Calculated properties

According to PBEsol, MgLa2TlN (space group P4/mmm) has a calculated band-gap energy of 0.00 eV.

According to optB88-vdW, PtSeTe (space group P21/m) has a density of electronic states g(E) within roughly 0.4 eV on either side of the Fermi level of 0.370 states/eV per atom.

According to HISS, ZnTeO₄ (space group P2/c) has a mean atomic volume of 11.0 Å3/atom.

At the LDA level, tetraindium tritelluride (space group R3̄m) shows an enthalpy of formation of -0.28 eV/atom. Experimentally, In4Te3 (Pnnm) has a formation enthalpy of -235.5 kJ/mol (powder, 298.15 K, bomb calorimetry of the reaction with Te to InTe).

At the r²SCAN level, GaAl₂N₃ (space group P3m1) (+2% biaxial strain in (0001), no Poisson relaxation) shows an E_strain of 13.37 meV per atom and an avg. in-plane stress (+ = tension) of 9.814 GPa.

According to PBEsol, Nb2TaMo2 (space group I4/mmm) has a mean atomic volume of 16.6 Å3/atom.

According to r²SCAN, SrAl₂Te₄ (space group P4/nbm) (-3% biaxial strain in (110), no Poisson relaxation) (remark: without LO-TO splitting) has an ω_max(Γ) of 380 cm-1.

According to MACE-MPA-0 (machine-learned potential), RuCo₂Ni₂ (space group R3̄m) ((0001)-plane biaxial strain: +1.6%) has an E_strain of 8.840 meV per atom and an avg. in-plane stress (+ = tension) of 7.180 GPa.

According to r²SCAN, OsAgO4 (space group I-4) (remark: doubtful: it relaxed to a cell whose proportions differ from the given one's by over 8%) has a lowest zone-center optical phonon frequency (negative if imaginary) of 47.12 cm-1.

At the HISS level, Al₂Se₅ (space group I4/m) ((001)-plane biaxial strain: +0.5%) shows a calculated band-gap energy of 2.63 eV.

At the r2SCAN-L level, Tl₃NbSe₄ (space group I4̄3m) shows a mean atomic volume of 31.7 Å3/atom.

At the PBEsol level, Li₂MgPbSe₄ (space group I4̄) (remark: doubtful) shows a CBM effective mass of 0.25 m_e.

According to HSE06, Cd3Ag (space group Cmmm) has a mean atomic volume of 20.4 Å3/atom.

According to LDA, ordered ZnIn₀.₅Al₁.₅O₄ (space group R3̄m) has a mean atomic volume of 10.0 Å3/atom.

At the r2SCAN+rVV10 level, ZnIn₂Cl₄ (space group C2/m) shows a mean atomic volume of 25.2 Å3/atom.

According to PET-OMAD-S (machine-learned potential), AuPdSn (space group P4/nmm) has a lowest zone-center optical phonon frequency (negative if imaginary) of 49.57 cm-1.

At the PBEsol level, WMoTaC₃ (space group P6̄) shows an enthalpy of formation of -0.24 eV/atom.

At the PET-MAD-S 1.6 (machine-learned potential) level, ordered Ga₀.₇₅Al₀.₂₅N (space group I4̄2m) ((001)-plane biaxial strain: -1.2%) shows a mean atomic volume of 11.0 Å3/atom.

According to r2SCAN+D3(BJ)-ATM, Fr₅CuO₂Te (space group P4/mmm) ((110)-plane biaxial strain: -3%) has a calculated direct band gap of 0.613 eV.

According to r²SCAN, ScZn2SbO6 (space group R3) (+2.4% uniaxial strain along [0001]) has an a of 5.199 Å, a lattice constant c of 14.38 Å, a density of 5.825 g/cc, an average nearest-neighbor distance ⟨dNN⟩ of 1.994 Å, a shortest bond length from Sc to its first coordination sphere of 2.070 Å and a longest Sc bond length in the first coordination shell of 2.174 Å.

At the B3LYP level, hexagonal diamond silicon (+3% biaxial strain in (101̄0), no Poisson relaxation) shows a calculated band-gap energy of 1.49 eV. In the lab, unstrained Si (4-layer polytype, P63/mmc) shows a band gap of 1.2 eV (optical transmission).

According to HSE06, Pd2Ga3 (space group P-3m1) has a lowest zone-center optical phonon frequency (negative if imaginary) of 96.84 cm-1.

According to rev-vdW-DF2, ZrHf2Ru (space group P4mm) has a calculated band-gap energy of 0.00 eV.

At the HSEsol level, Sr2MnHgO2Se2 (space group Cm) shows a calculated band-gap energy of 1.88 eV.

According to PET-OMat-S (machine-learned potential), Ti5Cu3 (space group P-4m2) has an enthalpy of formation of -0.04 eV/atom.

According to SCAN, RbGaTe2 (space group I4/mcm) has a hole effective mass (harmonic mean over directions) of 0.670 m_e.

According to AK13, BeCd₄SeTe₄ (space group Imm2) has a CBM effective mass of 0.20 m_e.

At the SevenNet-l3i5 (machine-learned potential) level, CuZnGe (space group F4̄3m) shows an isotropic aggregate VP of 3.910 km s⁻¹, an isotropic aggregate VS of 1.441 km s⁻¹ and a θD from the mean sound velocity of 191.5 K.

According to r2SCAN+D3(BJ), In4TeSe2S (space group Cm) (-4.5% biaxial strain in the (100) plane, other dimensions held) has an E_strain of 38.24 meV per atom and an avg. in-plane stress (+ = tension) of -4.920 GPa.

At the r²SCAN level, Gd₃Pd₅RhIn₃ (space group Imm2) shows a magnetic moment per atom of 1.82 μB/atom.

According to WC, alpha-vanadia (space group Pmmn) (applied [010]–[100] shear of +2.25%) has a calculated direct band gap of 2.098 eV. In the lab, unstrained V2O5 (Pmmn) shows a smallest direct gap of 2.3 eV (powder, diffuse reflectance).

At the PET-OMAD-S (machine-learned potential) level, InAlO₃ (space group R3m) shows a B0 of 192 GPa.